Calculated properties

DFT-PBEsol run on IrB [#109] finished: cell volume per atom = 10.5 Å^3/atom
DFT-HSE06 run on Ni₄Pt₂CoFe [#21] finished: cell volume per atom = 12.7 Å^3/atom
rev-vdW-DF2 run on SrPt2B2N [I4/mmm], at 5 GPa finished: cell volume per atom = 12.8 Å^3/atom
DFT (LDA) run on SrO₂ [#15] finished: cell volume per atom = 14.1 Å^3/atom [observed: SrO2 (I4/mmm): volume = 13.76 Å³/atom (diffraction)]